Computed values

bulk Janus 2H-MoSSe, (0001) in-plane biaxial strain of -1% / PET-MAD-S 1.6+D3(BJ) (machine-learned potential) / mean atomic volume: 19 Å3/atom
cubic LaH2 / DFT (LDA) / mean atomic volume: 14 Å3/atom [experimental value: volume = 15.17 Å³/atom (diffraction)]
wurtzite InAs / DFT-PBE / mean atomic volume: 30 Å3/atom [experimental value: InAs (F-43m): volume = 27.79 Å³/atom (diffraction)]
Ga4As3N [No. 215] / PET-OMAD-S (machine-learned potential) / mean atomic volume: 19 Å3/atom